Computed values

Q: What does GGA-PBE give for rock-salt YSb (Fm-3m)?
A: The volume per atom is 29.8 Å^3/atom.
Experiment gives it a volume of 29.28 Å³/atom (diffraction).

Q: What does GGA-PBE give for Mn4NbTi (No. 164)?
A: The ΔE_f is -0.19 eV per atom.

Q: What does PET-MAD-S 1.6 (machine-learned potential) give for SrSiN2 (No. 129)?
A: The Hill-averaged shear modulus G_H is 86.99 GPa, the Young's modulus (Voigt–Reuss–Hill average) is 218.2 GPa, the C11 is 248.6 GPa, the C12 is 206.4 GPa, the C13 is 58.57 GPa and the C33 is 229.3 GPa.

Q: What does mBJ give for Hf2YKO6 (No. 38)?
A: The harmonic average of the effective mass of holes over crystal directions is 1.971 m_0.

Task: estimate the GGA-PBEsol result for Ru2ThGe2 (No. 139).
Answer: density of states N(E) averaged over approximately E_F ± 0.2 eV 0.492 states/eV per atom

Task: estimate the PBEsol+D3(BJ) result for Se (P3121) (-3% biaxial strain in the (0001) plane).
Answer: wavenumber of the lowest-lying optical phonon at the Brillouin zone centre (negative if imaginary) 134.7 cm^-1

Task: estimate the DFT-LDA result for WMoTe4 (P-6m2) (remark: without LO-TO splitting).
Answer: highest Γ-point phonon frequency 294 cm^-1

Q: What does mBJ give for rutile (TiO2) (+0.75% shear strain between [100] and [001]) (remark: doubtful)?
A: The electron effective mass is 0.85 m_0.
In the lab, unstrained TiO2 (anatase, I41/amd) shows an electron mass of 1 m_e (approximate).

Q: What does PBE+D3(BJ) give for InSb3Se3Te3 (No. 8) (remark: doubtful)?
A: The density of states N(E) averaged over approximately E_F ± 0.2 eV is 0.039 states/eV per atom.

Q: What does GGA-PBE give for CoAl (Imma) (remark: doubtful)?
A: The density of states N(E) averaged over approximately E_F ± 0.4 eV is 0.915 states/eV per atom and the spin polarization near the Fermi level is -8.76 %.

Task: estimate the WC result for NiRu3 (No. 187).
Answer: volume per atom 12.8 Å^3/atom

Task: estimate the GGA-PBEsol result for Zn2MgO3 (No. 156) (at 16 GPa).
Answer: cell parameter a 3.130 Å, unit cell dimension c 7.599 Å, density 5.231 g/cm3 and average distance from each atom to its closest neighbor 1.908 Å